First-principles data

When Fe4Rh3Pd in P4/mmm, no. 123 is calculated with r²SCAN, the formation energy per atom is -0.17 eV per atom. When RhTiS3 in P3, no. 143 is calculated with r2SCAN+rVV10, the formation energy per atom is -1.13 eV per atom. When YNbO3 in P-1, no. 2 is calculated with r²SCAN, the formation energy per atom is -3.22 eV per atom. When Ga2O3 in Cc is calculated with r²SCAN, the formation energy per atom is -1.96 eV per atom. Measurements on Ga2O3 (C2/m) find a formation enthalpy of -1089 kJ/mol (298 K, Kubaschewski thermochemical tables). When LaGaSiO5 in C2/c, no. 15 (spin polarization neglected) is calculated with r²SCAN, the formation energy per atom is -3.02 eV per atom. We ran r2SCAN+rVV10 on Sn3O5Te in P2/m, no. 10 and found that its formation energy per atom is -1.61 eV per atom. When GaSbO4 in I4_1md, no. 109 (spin polarization neglected) is calculated with r²SCAN, the formation energy per atom is -1.80 eV per atom. We ran r²SCAN on SrCo4Al2Ge2 in P4/mmm, no. 123 and found that its formation energy per atom is -0.35 eV per atom. When Co4Si3 in P21 is calculated with r²SCAN, the formation energy per atom is -0.38 eV per atom. We ran r²SCAN on MnGaSi in P4/nmm, no. 129 and found that its formation energy per atom is -0.13 eV per atom. When LaYCrO6 in Cc is calculated with r²SCAN, the formation energy per atom is -3.02 eV per atom. We ran r2SCAN+rVV10 on NbNF2 in P21/c and found that its formation energy per atom is -2.47 eV per atom. We ran r²SCAN on ZrNb2O5 in P-1, no. 2 (spin polarization neglected) and found that its formation energy per atom is -2.94 eV per atom. When Li5Cd4Al2VS12 in Pm, no. 6 is calculated with r²SCAN, the formation energy per atom is -1.16 eV per atom. When AlTaO4 in I4_1md, no. 109 is calculated with r²SCAN, the formation energy per atom is -3.17 eV per atom. We ran r²SCAN on RbSc3In3(NO2)F20 in P1 and found that its formation energy per atom is -3.09 eV per atom. We ran r²SCAN on Sc3Sn4B in P-1, no. 2 and found that its formation energy per atom is -0.51 eV per atom. We ran r²SCAN on Hf2B in P6_3/mmc, no. 194 and found that its formation energy per atom is -0.51 eV per atom. We ran r2SCAN+rVV10 on RuPoBr6 in P-1, no. 2 and found that its formation energy per atom is -0.43 eV per atom. We ran r²SCAN on In6Mo7N14 in P6_3/m, no. 176 and found that its formation energy per atom is -0.17 eV per atom. When BiCuNi2O6 in C2/m, no. 12 is calculated with r2SCAN+U+rVV10, the formation energy per atom is -0.88 eV per atom. We ran r²SCAN on Ba3SeO6 in R-3, no. 148 and found that its formation energy per atom is -2.23 eV per atom. When Ba2Ge2Bi in C2/m is calculated with r²SCAN, the formation energy per atom is -0.76 eV per atom. We ran r²SCAN on Ba2MnAlN3 in P-1, no. 2 and found that its formation energy per atom is -0.86 eV per atom. We ran r2SCAN+rVV10 on Y2ScNi2Bi5 in Pm, no. 6 and found that its formation energy per atom is -0.60 eV per atom. When Bi2CoGaO6 in P2_1/m, no. 11 (spin polarization neglected) is calculated with r2SCAN+U+rVV10, the formation energy per atom is -1.52 eV per atom. We ran r2SCAN+U on Li2V(PO4)F2 in P2_1/c, no. 14 and found that its formation energy per atom is -2.77 eV per atom. We ran r²SCAN on CaNF in P4/nmm, no. 129 and found that its formation energy per atom is -2.37 eV per atom. When Co2RhSi in P-3m1 is calculated with r²SCAN, the formation energy per atom is -0.39 eV per atom. We ran r²SCAN on Mn5CoGe2 in Amm2, no. 38 and found that its formation energy per atom is -0.14 eV per atom. When Th2PaGa2P2 in R-3m, no. 166 is calculated with r²SCAN, the formation energy per atom is -1.19 eV per atom. We ran r²SCAN on V4Si in I4/m, no. 87 and found that its formation energy per atom is -0.28 eV per atom.